{"compound": "CN₃Ti₈", "space_group": "C222", "system": "+2.4% biaxial strain in the (001) plane", "method": "GFN1-xTB (tight binding)", "volume [Å³/atom]": 12.6}
{"compound": "PbSiGe2", "space_group": "P-4m2", "method": "DFT-PBEsol", "remark": "without LO-TO splitting", "top optical phonon [cm-1]": 349}
{"compound": "SrCaNi5Zn5", "space_group": "Cmm2", "system": "+3% uniaxial strain along [100]", "method": "DFT (LDA)", "volume [Å³/atom]": 14.8}
{"compound": "LuO₈ScTa₂", "space_group": "P2", "system": "-2.25% biaxial strain in the (001) plane", "method": "DFT-PBEsol", "calculated smallest direct gap [eV]": 4.207}
{"compound": "CNbSiTa", "space_group": "R3m", "method": "PET-OMAD-S (machine-learned potential)", "remark": "without LO-TO splitting", "top optical phonon [cm-1]": 665}
{"compound": "Fe₂GaPbPr", "space_group": "I4mm", "method": "DFT (LDA)", "remark": "not the ground state; 4f moments left out", "density of states within about 0.2 eV of the Fermi level [states/eV per atom]": 0.975, "spin polarisation near the Fermi level [%]": -48.51, "largest spin moment on one atom [μB]": 1.699}
{"compound": "Cu₅MgO₆", "space_group": "Cm", "method": "MACE-MPA-0 (machine-learned potential)", "bulk modulus [GPa]": 127}
{"compound": "hcp Ti", "method": "rev-vdW-DF2", "remark": "doubtful", "mean Fermi velocity [10⁵ m/s]": 2.600}
{"compound": "rhombohedral Sb", "space_group": "R-3m", "system": "-1% biaxial strain in the (10-10) plane", "method": "DFT-PBE", "volume [Å³/atom]": 31.4, "experimental value": "unstrained Sb (R-3m): volume = 29.96 Å³/atom (4 K, diffraction)"}
{"compound": "wurtzite CdS", "system": "+2% biaxial strain in the (10-10) plane, other dimensions held", "method": "vdW-DF-cx", "remark": "without LO-TO splitting", "top optical phonon [cm-1]": 280, "experimental value": "CdS (F-43m): highest zone-centre phonon = 246 cm⁻¹ (film, 4.1 nm, 100 K, in situ resonant Raman)"}
{"compound": "MgZn5O6", "space_group": "R3", "system": "+3% biaxial strain in the (10-10) plane, other dimensions held", "method": "DFT-PBEsol", "hole mass (harmonic mean over directions) [m_e]": 0.513, "energy relative to the unstrained cell [meV/atom]": 18.77, "mean in-plane stress, positive in tension [GPa]": 8.286}
{"compound": "YIn4N5", "space_group": "I4/m", "system": "+1.5% biaxial strain in the (001) plane", "method": "GFN1-xTB (tight binding)", "volume [Å³/atom]": 7.7}
{"compound": "CuAu-ordered AsGa₂Sb", "system": "+1% biaxial strain in the (001) plane, other dimensions held", "method": "DFT-PBE", "remark": "without LO-TO splitting", "top optical phonon [cm-1]": 213}
{"compound": "As₂In₃N", "space_group": "P3m1", "method": "LAK", "remark": "doubtful: it includes the strain energy of another functional's geometry", "energy of formation [eV/atom]": -0.12}
{"compound": "Al₂InP₃", "space_group": "P3m1", "method": "rVV10", "density [g/cm³]": 3.594, "mean distance to the nearest neighbour [Å]": 2.566, "lattice constant a [Å]": 3.592, "lattice constant c [Å]": 10.82, "mean distance from the P site to its first shell of neighbours [Å]": 3.036}
{"compound": "SrInP", "space_group": "P-6m2", "method": "DFT-PBE", "energy of formation [eV/atom]": -0.50}